First-principles data

Task: estimate the PW91 result for ordered Cd0.5Hg0.5S0.5Te0.5 (P3m1) (biaxial ε∥ = +2%, (0001) plane).
Answer: volume 32 Å³ per atom

Task: estimate the PBE result for TaNb2WB4 (R3m) (fixed TaNb2WC4 cell).
Answer: density of states within about 0.2 eV of the Fermi level 0.246 states/eV per atom

Task: estimate the PBEsol result for a free-standing 2D crystal of PbSn3O4.
Answer: mean distance to the nearest neighbour 2.226 Å and height between the outermost atoms 2.442 Å

Q: What does MS2 give for Tl2CdSnTe4 (I-42m)?
A: The electron effective mass is 0.19 electron masses.

Q: What does HSE06 give for ordered Cd0.5Zn0.5Se0.5Te0.5 (P3m1)?
A: The calculated smallest direct gap is 1.555 eV.

As measured, unstrained VPt3 (I4/mmm) has a saturation moment per atom of 0.025 μB (4.2 K, high-field magnetization to 150 kOe).
Task: estimate the optB88-vdW result for D022 VPt3 (uniaxial strain ∥ [110]: -3%).
Answer: magnetic moment 0.1 μB per atom

Task: estimate the HSE06@PBE result for ordered TlGaSe0.5Te1.5 (Fmm2) (uniaxial strain ∥ [100]: -1.5%) (remark: doubtful: the k-points may have missed a band edge, or a crossing of bands).
Answer: calculated band gap 0.6 eV

Task: estimate the HSE06@PBE result for KNaO (F-43m) (external pressure of 20 GPa).
Answer: calculated smallest direct gap 5.013 eV

Task: estimate the PBEsol result for CaTi2PAs (P3m1) (external pressure of 4 GPa).
Answer: density of states within about 0.2 eV of the Fermi level 1.327 states/eV per atom

Experimentally, unstrained CrSi2 (C40 type, P6222) has a = 4.431 Å (298 K). Experimentally, unstrained CrSi2 (hexagonal, P6222) has a density of 4980 kg/m³.
Q: What does r2SCAN give for CrSi2 (P6422) (-1.2% uniaxial strain along [0001])?
A: The lattice constant a is 4.378 Å, the lattice constant c is 6.241 Å, the density is 5.202 g/cm³, the mean distance to the nearest neighbour is 2.433 Å, the shortest distance from Si to its first shell of neighbours is 2.432 Å and the longest distance from Si to its first shell of neighbours is 2.531 Å.

Q: What does PBE give for La2ScRuO6 (Fm-3m) (remark: doubtful: it includes the strain energy of another functional's geometry)?
A: The formation energy is -2.6 eV per atom.

Q: What does PBE give for IrNiGeSi (Pm) ((001) biaxial strain, ε∥ = -2.25%, ε⊥ = 0)?
A: The density of states within about 0.2 eV of the Fermi level is 0.360 states/eV per atom, the energy relative to the unstrained cell is 19.25 meV/atom and the mean in-plane stress, positive in tension is -10.24 GPa.

Q: What does PET-OMat-S (machine-learned potential) give for Heusler Ru2FeSn?
A: The formation energy is 0.0 eV per atom.

Q: What does LDA give for Ti2SiN (R-3m) (remark: doubtful: it includes the strain energy of another functional's geometry)?
A: The formation energy is -1.4 eV per atom.

Task: estimate the PET-OMat-S (machine-learned potential) result for Mn3Ge (Pm-3m).
Answer: formation energy -0.1 eV per atom

Experimentally, GeTe (R3m) has a Poisson's ratio of 0.27 (resonant ultrasound spectroscopy at room temperature), a longitudinal speed of sound of 3437 m/s, or 3.437 km/s, a transverse speed of sound of 1.8 km/s (polycrystal, resonant ultrasound spectroscopy) and a Debye temperature of 166 K (calorimetric, low-temperature limit).
Task: estimate the r2SCAN result for cubic GeTe (Fm-3m).
Answer: Poisson's ratio (Hill average) 0.163, longitudinal speed of sound in a polycrystal 4.282 km/s, transverse speed of sound in a polycrystal 2.718 km/s and elastic Debye temperature 298.6 K

In experiments on AgAl (R-3m), the volume is 17.18 Å³/atom (diffraction).
Q: What does PET-MAD-S 1.6 (machine-learned potential) give for AgAl (P-6m2)?
A: The volume is 17 Å³ per atom.

Task: estimate the PBE result for MgZnW2O8 (P2).
Answer: hole mass (harmonic mean over directions) 2.264 m_e

Task: estimate the PET-OMat-S (machine-learned potential) result for CuGeP2 (I-42d).
Answer: volume 19 Å³ per atom

As measured, unstrained NaNbO3 (R3c) has a = 5.486, c = 13.73 Å (84 K, diffraction). As measured, unstrained NaNbO3 (orthorhombic, Pbcm) has a density of 4.55 g/cm³.
Task: estimate the PBEsol result for sodium metaniobate (R3c) (biaxial ε∥ = +0.8%, (0001) plane).
Answer: lattice constant a 5.527 Å, lattice constant c 13.63 Å, density 4.529 g/cm³, mean distance to the nearest neighbour 2.003 Å, shortest distance from Na to its first shell of neighbours 2.441 Å and longest distance from Na to its first shell of neighbours 2.550 Å

Task: estimate the PBE result for cadmium germanium nitride (R3m).
Answer: lattice constant a 3.349 Å, lattice constant c 17.41 Å, density 6.274 g/cm³, mean distance to the nearest neighbour 1.947 Å, shortest distance from N to its first shell of neighbours 1.771 Å and longest distance from N to its first shell of neighbours 2.308 Å

Task: estimate the PET-OMAD-S (machine-learned potential) result for ordered Hf0.5Zr0.5N (C2/m) (uniaxial strain ∥ [100]: +1%).
Answer: volume 12 Å³ per atom

Q: What does r2SCAN+D4 give for ordered CdS0.5Se0.5 (P4/mmm) (uniaxial strain ∥ [001]: +1.6%)?
A: The volume is 22 Å³ per atom.

Q: What does PBEsol give for ordered Hf0.5Ti0.5N (C2) (biaxial ε∥ = +2.4%, (001) plane)?
A: The lattice constant a is 5.485 Å, the lattice constant b is 9.500 Å, the lattice constant c is 5.277 Å, the density is 9.817 g/cm³, the mean distance to the nearest neighbour is 2.169 Å and the shortest distance from Hf to its first shell of neighbours is 2.191 Å.